Simulation summary

rock salt RbI in Fm-3m, external pressure of 2 GPa by PBEsol => a-axis lattice constant 6.991 Å, mass per unit volume 4.128 g/cc, nearest-neighbor distance averaged over all atoms 3.496 Å, shortest I–neighbor distance in the first coordination shell 3.496 Å, maximum distance from I to its first-shell neighbors 3.496 Å, (V − V0)/V0 -12.14 %; vs experiment: RbI (Fm-3m) at ambient pressure: a = 7.329 Å (diffraction); RbI (cubic, Fm-3m) at ambient pressure: density 3.55 g/cm³ (298 K)
NiAs-type ScTe, uniaxial strain ∥ [0001]: +2.4% by r²SCAN => cell volume per atom 25.8 Å^3/atom